With PET-OMat-S (machine-learned potential), we obtain for CuNi [R-3m] a lowest optical phonon at the zone centre (negative if imaginary) of 91.29 cm⁻¹.

With MS0, we obtain for O6SrTa2 [P4/mmm] a theoretical smallest direct gap of 3.061 eV. Measurements on O6SrTa2 (orthorhombic, Pnma) find a band gap of 4.4 eV.

Calculations on Cs2SrMgBi2 [P-4m2] with hybrid DFT (HSE06) yield a theoretical smallest direct gap of 1.148 eV, a shear modulus (Hill average) of 8.65 GPa, a Young's modulus (Hill average) of 21.96 GPa, an elastic constant C11 of 31.85 GPa, an elastic constant C12 of 9.92 GPa and an elastic constant C13 of 9.58 GPa.

With DFT (r2SCAN), we obtain for Pb4SnS4Se [R-3m] (+2% biaxial strain in the (0001) plane, other dimensions held) an energy relative to the unstrained cell of 8.087 meV/atom and a mean in-plane stress, positive in tension of 2.323 GPa.

Calculations on ordered Cd0.75Zn0.25S0.25Te0.75 [P3m1] with LC-ωPBE yield a theoretical band gap of 5.69 eV.

With PET-OMAD-S (machine-learned potential), we obtain for CGaHf2 [R3m] a shear modulus (Hill average) of 82.15 GPa, a Young's modulus (Hill average) of 203.6 GPa, an elastic constant C11 of 251.5 GPa, an elastic constant C12 of 73.70 GPa, an elastic constant C13 of 75.26 GPa and an elastic constant C33 of 219.9 GPa.

With r2SCAN50, we obtain for CuLiMgSe4Sn [I-4] a theoretical band gap of 4.53 eV.

With DFT (r2SCAN), we obtain for Cu3Pd [Cmcm] a density of 9.899 g/cm³, a mean distance to the nearest neighbour of 2.544 Å, a lattice constant a of 5.270 Å, a lattice constant b of 8.860 Å, a lattice constant c of 4.269 Å and a mean distance from the Cu site to its 12 nearest neighbours of 2.602 Å.

Calculations on BGaP2 [P-4m2] (at 2 gigapascals) with DFT (r2SCAN) yield a volume of 15.4 Å³/atom.

Calculations on ordered BaPtZn0.5Cd0.5 [C2/m] with PET-MAD-S 1.6 (machine-learned potential) yield a volume of 27.2 Å³/atom.

With BEEF-vdW, we obtain for HfMgPt2Sr [I-4m2] a volume of 23.2 Å³/atom.

Calculations on Mo3Se2Te6Ti [P3m1] (uniaxially strained by +2% along [1-100], zero transverse strain) with mBEEF yield a density of states within about 0.4 eV of the Fermi level of 0.235 states/eV per atom.

Calculations on PtSb2Zr6 [P-62m] (biaxially strained by +3.6% in the (11-20) plane, cell otherwise fixed) with r2SCAN+SOC yield a density of states within about 0.2 eV of the Fermi level of 0.700 states/eV per atom, an energy relative to the unstrained cell of 45.32 meV/atom and a mean in-plane stress, positive in tension of 8.473 GPa.

Calculations on O7P2Sr2 [C2/m] with DFT (PBEsol) yield a formation energy of -2.83 eV/atom.

Calculations on IrV [P4/mmm] (lattice fixed to that of VNi) with HISS+SOC yield a theoretical band gap of 0.00 eV.

Calculations on ordered In0.25Ga0.75As [Pm] with SG4 yield a formation energy of -0.22 eV/atom.

Calculations on HfPd2Si [P63/mmc] with DFT (LDA) yield a density of states within about 0.2 eV of the Fermi level of 0.644 states/eV per atom.

Calculations on CFKO3Sr [P-6m2] with DFT (LDA) yield a volume of 15.0 Å³/atom. Experimentally, it has a volume of 16.07 Å³/atom (293 K, diffraction).

Calculations on Ga2IrRu [P4/mmm] with RPA@r2SCAN yield a formation energy of -0.45 eV/atom.

With DFT (r2SCAN), we obtain for ordered Hf0.5Zr0.5O2 [P2/c] a volume of 14.1 Å³/atom.

With DFT (r2SCAN), we obtain for Au2InNi [P4/mmm] (lattice fixed to that of PdAu2In) a mean distance to the nearest neighbour of 2.885 Å and a mean distance from the Ni site to its 12 nearest neighbours of 2.912 Å.

Calculations on CuPtY2 [Fm-3m] with PET-OMAD-S (machine-learned potential) yield a longitudinal speed of sound in a polycrystal of 4.128 km/s, a transverse speed of sound in a polycrystal of 2.123 km/s and an elastic Debye temperature of 260.0 K.

Calculations on damiaoite (In2Pt) with rVV10 (remark: without LO-TO splitting) yield a highest zone-center phonon frequency of 126 cm-1.

Calculations on InGa3BBi5 [R3m] with PET-OMat-S (machine-learned potential) (remark: without LO-TO splitting) yield a highest zone-center phonon frequency of 439 cm-1.

With HSE12s, we obtain for CaMgLi [I4mm] a density of states within about 0.2 eV of the Fermi level of 0.564 states/eV per atom and a mean Fermi velocity of 5.864 10⁵ m/s.

With DFT (PBEsol), we obtain for ordered Mo0.5W0.5Au4 [Cmmm] a density of states within about 0.2 eV of the Fermi level of 0.496 states/eV per atom, a shear modulus (Hill average) of 46.02 GPa, a Young's modulus (Hill average) of 128.2 GPa, a Poisson's ratio (Hill average) of 0.393, a longitudinal speed of sound in a polycrystal of 3.741 km/s and a transverse speed of sound in a polycrystal of 1.573 km/s.

Calculations on Ga3IrY2 [Cm] with PET-OMAD-S (machine-learned potential) yield a shear modulus (Hill average) of 42.56 GPa, a Young's modulus (Hill average) of 111.1 GPa, a Poisson's ratio (Hill average) of 0.305, a longitudinal speed of sound in a polycrystal of 4.257 km/s, a transverse speed of sound in a polycrystal of 2.255 km/s and an elastic Debye temperature of 280.5 K.

With DFT (LDA), we obtain for MoSi [P4/nmm] (remark: without LO-TO splitting) a highest zone-center phonon frequency of 384 cm-1.

With LC-ωPBE, we obtain for cubic antiperovskite ILi3O a theoretical band gap of 10.56 eV.

With PET-OMat-S (machine-learned potential), we obtain for AgAlTe2 [P-4m2] a bulk modulus of 43 GPa.

With r2SCAN+rVV10, we obtain for Ti3Co [Immm] (+4.5% shear strain between [100] and [001]) a density of states within about 0.2 eV of the Fermi level of 1.080 states/eV per atom, a mean Fermi velocity of 2.565 10⁵ m/s, an energy relative to the unstrained cell of 6.353 meV/atom and a shear stress of 3.056 GPa.

Calculations on ordered Cd0.5Mg0.5S [Pmn21] with r2SCAN+D3(BJ) (remark: without LO-TO splitting) yield a highest zone-center phonon frequency of 360 cm-1.